Computed values

At the PBEsol level, vacancy-ordered double perovskite rubidium hexachlorotellurate(IV) shows a calculated largest spacing between adjacent energy levels near the Fermi level of 2.584 eV and a calculated E_LUMO − E_HOMO of 2.584 eV. In experiments on Rb2TeCl6 (Fm-3m), the optical gap is 2.38 eV (300 K, diffuse reflectance).

At the PBE+D3(BJ) level, Pt2S2SeTe (space group Pm) shows an a of 4.946 Å, a cell length b of 3.721 Å and a lattice constant c of 6.482 Å.

According to MACE-MPA-0 (machine-learned potential), the Hg_Ga defect in cubic gallium monoarsenide (substituted fraction x = 1/16) has a substitution energy E_sub of 1.17 eV.

According to PBE, the (10-10) surface of TaN (space group P-62m) (6.0 Å film) has a vacuum work function of 3.24 eV. Experimentally, TaN (phase not stated) has a work function of 4.3 eV (film, approximate, gate metal).

At the HSE06@PBE level, an ultrathin sheet of CdCl₂ (cadmium dichloride) (space group No. 166) (4 layers thick) shows a CBM depth below vacuum of 4.04 eV.

According to r2SCAN, Ga₅Pd (space group No. 140) has a near-Fermi-level density of states (DOS, window half-width ≈ 0.4 eV) of 0.236 states/eV per atom.

According to PBEsol, IrSbTe (space group No. 29) has an a of 6.402 Å, a cell length b of 6.408 Å, a lattice constant c of 6.399 Å, a mass density of 11.17 g cm⁻³, a mean nearest-neighbor separation of 2.646 Å and a smallest interatomic separation of 2.637 Å. When IrSbTe (pyrite type, P213) is measured, the density is 11.2 g/cm³ (298 K, ordered, X-ray density).

At the HSE06@PBE level, a neutral S-on-Ge antisite in a sheet of GeS (32-atom cell) (remark: doubtful) shows an ionization potential of 5.47 eV.

According to r²SCAN+D3(BJ), NbMo₃S₈ (space group No. 187) has a near-Fermi-level density of states (DOS, window half-width ≈ 0.4 eV) of 0.183 states/eV per atom.

According to LDA, GeBi₂Sb₂Te₇ (space group No. 156) has a polycrystalline shear modulus in the Voigt-Reuss-Hill approximation of 28.68 GPa, a Young's modulus E in the Hill approximation of 70.52 GPa, an elastic constant C11 of 89.26 GPa and an elastic constant C12 of 19.92 GPa.

At the PBEsol level, CuZrSi₂(100) surface (space group No. 129) (3.7-Å-thick slab) shows a near-Fermi-level density of states (DOS, window half-width ≈ 0.2 eV) of 0.673 states/eV per atom.

At the PBEsol level, Al₃Ga (space group No. 65) shows an a of 5.645 Å, a cell length b of 8.101 Å and a lattice constant c of 2.867 Å.